Simulation summary

CoIr [Pm-3m, cubic] by HSE06 (remark: not the ground state; without LO-TO splitting) → top zone-centre optical mode 223 cm^-1
CrMnCo4Al2 [P4/mmm] by SevenNet-l3i5 (machine-learned potential) (remark: without LO-TO splitting) → top zone-centre optical mode 306 cm^-1
AmI<sub>2</sub> [P2<sub>1</sub>/c, monoclinic] by r²SCAN (remark: doubtful; without LO-TO splitting) → top zone-centre optical mode 109 cm^-1
AuNb<sub>8</sub> [I4/mmm, tetragonal] by PBEsol (remark: without LO-TO splitting) → top zone-centre optical mode 234 cm^-1
AgY [Cmcm, orthorhombic] by PBEsol (remark: without LO-TO splitting) → top zone-centre optical mode 151 cm^-1
Pb2Bi2S7 [Imma] by MACE-MPA-0 (machine-learned potential) (remark: without LO-TO splitting) → top zone-centre optical mode 309 cm^-1
ZnPd<sub>3</sub>Lu<sub>2</sub>Si<sub>4</sub> [P-4m2, tetragonal] by r²SCAN (remark: without LO-TO splitting) → top zone-centre optical mode 386 cm^-1
Ru<sub>3</sub>CaBa<sub>2</sub>O<sub>9</sub> [R-3m, rhombohedral] by SevenNet-l3i5 (machine-learned potential) (remark: without LO-TO splitting) → top zone-centre optical mode 660 cm^-1
PdCo<sub>2</sub>Pt [P3m1, trigonal] by PET-OMat-S (machine-learned potential) (remark: without LO-TO splitting) → top zone-centre optical mode 279 cm^-1
RuFeCa<sub>3</sub>O<sub>8</sub> [R3m, rhombohedral] by PET-OMat-S (machine-learned potential) (remark: without LO-TO splitting) → top zone-centre optical mode 853 cm^-1
AlSe, sheet, -1% biaxial strain in its plane by MACE-MPA-0 (machine-learned potential) (remark: without LO-TO splitting) → top zone-centre optical mode 424 cm^-1
Hg<sub>7</sub>O<sub>3</sub>Cl<sub>2</sub> [Pbcm, orthorhombic], (001) plane strained biaxially by -1% by PBEsol (remark: without LO-TO splitting) → top zone-centre optical mode 568 cm^-1
SnPdSe<sub>4</sub> [P2<sub>1</sub>/c, monoclinic] by rev-vdW-DF2 (remark: doubtful: it relaxed to a cell whose proportions differ from the given one's by over 8%; without LO-TO splitting) → top zone-centre optical mode 200 cm^-1
Sc<sub>5</sub>C<sub>3</sub>N [P6<sub>3</sub>mc, hexagonal] by PBEsol (remark: without LO-TO splitting) → top zone-centre optical mode 630 cm^-1
CS<sub>2</sub> [Cmce, orthorhombic] by BEEF-vdW (remark: without LO-TO splitting) → top zone-centre optical mode 1537 cm^-1; vs observed: highest zone-centre phonon 1530 cm⁻¹ (ATR infrared)
HgPbSeTe [Pmm2, orthorhombic] by WC (remark: without LO-TO splitting) → top zone-centre optical mode 154 cm^-1
Sc<sub>3</sub>LuO<sub>6</sub> [R-3, rhombohedral] by MACE-MPA-0 (machine-learned potential) (remark: without LO-TO splitting) → top zone-centre optical mode 605 cm^-1
CoIrMn<sub>6</sub> [P4/mmm, tetragonal] by MACE-MPA-0 (machine-learned potential) (remark: without LO-TO splitting) → top zone-centre optical mode 211 cm^-1
VTiCSi [P-3m1, trigonal] by PBEsol (remark: without LO-TO splitting) → top zone-centre optical mode 683 cm^-1
Ga3In4As4Sb3 [R3m] by MACE-MPA-0 (machine-learned potential) (remark: without LO-TO splitting) → top zone-centre optical mode 227 cm^-1
ZnCd<sub>2</sub>Mg<sub>3</sub>S<sub>6</sub> [P3m1, trigonal] by r²SCAN (remark: without LO-TO splitting) → top zone-centre optical mode 397 cm^-1
GaBPAs [R3m, rhombohedral], (0001) plane strained biaxially by -1.2% by PET-MAD-S 1.6 (machine-learned potential) (remark: without LO-TO splitting) → top zone-centre optical mode 707 cm^-1
Ba3GeO4 [P4/mmm] by MACE-MPA-0 (machine-learned potential) (remark: without LO-TO splitting) → top zone-centre optical mode 491 cm^-1
Mn<sub>5</sub>WSc<sub>4</sub> [P4/mmm, tetragonal] by PET-OMat-S (machine-learned potential) (remark: without LO-TO splitting) → top zone-centre optical mode 267 cm^-1
Pd<sub>5</sub>VSi [P4/mmm, tetragonal] by PET-OMat-S (machine-learned potential) (remark: without LO-TO splitting) → top zone-centre optical mode 356 cm^-1
Fe<sub>5</sub>CrSi<sub>2</sub> [I4/mmm, tetragonal] by PET-OMat-S (machine-learned potential) (remark: without LO-TO splitting) → top zone-centre optical mode 409 cm^-1
CuCNTe [P63mc] by LDA (remark: without LO-TO splitting) → top zone-centre optical mode 2157 cm^-1
Cd<sub>4</sub>S<sub>3</sub>Te [Cmmm, orthorhombic] by PET-MAD-S 1.6 (machine-learned potential) (remark: without LO-TO splitting) → top zone-centre optical mode 239 cm^-1
ZrNb3O6 [R-3] by MACE-MPA-0 (machine-learned potential) (remark: without LO-TO splitting) → top zone-centre optical mode 671 cm^-1
Ru<sub>5</sub>Al<sub>4</sub> [I4/mmm, tetragonal] by PET-OMat-S (machine-learned potential) (remark: without LO-TO splitting) → top zone-centre optical mode 294 cm^-1
BiSbTe [P4/nmm, tetragonal] by PET-OMat-S (machine-learned potential) (remark: without LO-TO splitting) → top zone-centre optical mode 96 cm^-1
AgMg<sub>2</sub>F<sub>5</sub> [Cmcm, orthorhombic] by PBE0-1/3 (remark: without LO-TO splitting) → top zone-centre optical mode 535 cm^-1